At the GGA-PBE level, the marcasite-type ruthenium diarsenide (100) surface (slab thickness = 13.6 Å) shows an electron work function of 4.71 eV.

At the MACE-MPA-0 (machine-learned potential) level, Cd3Pr (space group Fm-3m) (remark: not the ground state) shows a formation energy of -0.32 eV atom⁻¹. Measurements on it find a formation enthalpy of -155.2 kJ/mol, or -0.4021 eV/atom (298 K, solution calorimetry in liquid Sn).

According to PBE+D3(BJ), an atomically thin sheet of rhombohedral BiSbTe3 (space group R3m) (3 layers thick) has a cleaving energy of 0.47 J/m2.

According to r²SCAN, neutral P on the Ga site in trigonal GaAl2As2P (space group P3m1) (24 atoms per supercell, pure elements as reference) has an E_form of 2.76 eV.

At the HSE06@PBE level, a (100)-oriented surface of orthorhombic zirconium(IV) oxide (ZrO2) (space group Pca2_1) (slab thickness = 10.5 Å) shows an electron affinity of 3.10 eV. Measurements on ZrO2 (phase not stated) find an electron affinity of 2.5 eV.

According to GGA-PBE, the orthorhombic FeCoPd2 (110) surface (space group Pmmm) (slab thickness = 4.4 Å) has an electron work function of 4.85 eV.

At the revPBE level, hexagonal gadolinium trichloride shows a maximum local spin moment of 6.943 μB.

According to PET-OMat-S (machine-learned potential), the monoclinic Al6As4SbP (010) surface (space group Cm) (slab thickness = 12.3 Å) has a surface energy σ of 0.71 J/m2.

At the GGA-PBEsol level, cubic cadmium monosulfide (space group F-43m) shows a volume per atom of 24.6 Å3/atom. Measurements on it find a volume of 24.81 Å³/atom (diffraction).

At the DFT-LDA level, a Si atom occupying a N lattice site (site 1 of 3) in monoclinic Sc4AlInN6 (space group C2) (1/24 substitution) (remark: doubtful: it includes the strain energy of another functional's geometry) shows an energy of substitution of 7.76 eV.

According to PBE+D3(BJ), an atomically thin sheet of trigonal H2P2ZrO6 (space group P-3m1) (2 layers thick) has a theoretical band gap of 4.32 eV.

According to GGA-PBEsol, a C atom occupying a N lattice site in tetragonal InGaAl2N4 (space group P-42m) (1/16 substitution) has a total spin magnetic moment of the cell of 1 μB and a maximum local spin moment of 0.302 μB.

At the GGA-PBE level, orthorhombic Sn2Si2GeC3 (space group Fmm2) shows a mean separation ⟨d⟩ between carbon and its 4 closest neighbors of 2.108 angstrom.

According to PBEsol+D3(BJ), the orthorhombic SrCaGe (001) surface (space group Pnma) (slab thickness = 18.4 Å) has an electron affinity of 1.32 eV.

At the revTPSS level, the (11-20) surface of KMgAs (space group P63mc) (8.9 Å film) shows a theoretical band gap of 0.80 eV.

According to TPSS, GaAl4Sb5 (space group R3m) (remark: doubtful: it includes the strain energy of another functional's geometry) has a formation energy of -0.13 eV atom⁻¹.

At the DFT-LDA level, a (110)-oriented surface of orthorhombic dipotassium triselenide (K2Se3) (space group Cmc2_1) (slab thickness = 6.0 Å) shows an ionisation energy of 4.40 eV.

According to r²SCAN, the orthorhombic NbWMo (010) surface (space group Fmm2) (slab thickness = 4.5 Å) has a density of states within about 0.2 eV of the Fermi energy of 1.055 states/eV per atom.

At the GGA-PBEsol level, SiO2 (space group P6422) shows a volume per atom of 14.0 Å3/atom. In experiments on SiO2 (P6422), the volume is 13.23 Å³/atom (diffraction).

According to PET-OMAD-S (machine-learned potential), a neutral Si vacancy in hexagonal WSi2 (space group P6222) (27-atom cell, Si-rich) has an E_form of 1.08 eV.

According to PBEsol+D3, the tetragonal CaBe2Ge2 (100) surface (space group P4/nmm) (slab thickness = 4.0 Å) has an electron work function of 3.83 eV.

At the r²SCAN level, the tetragonal Si2CGe (100) surface (space group P-4m2) (slab thickness = 5.2 Å) shows a density of states within about 0.2 eV of the Fermi energy of 0.314 states/eV per atom.

According to GGA-PBEsol, the monoclinic TiGeSi (001) surface (space group P2/c) (slab thickness = 6.5 Å) has a density of states within about 0.2 eV of the Fermi energy of 0.769 states/eV per atom.

At the PET-OMat-S (machine-learned potential) level, TaNb3C4 (space group Pm-3m) shows a volume per atom of 11.4 Å3/atom.